yttrium tantalate in Cmmm by AM05 => cell volume per atom 13.2 A^3/atom [observed: YTaO4 (P2/c): volume 12.22 Å³/atom (diffraction)]
ordered Ga0.5Al0.5Sb0.25As0.75 in Fmm2 by DFT-PBE => cell volume per atom 25.2 A^3/atom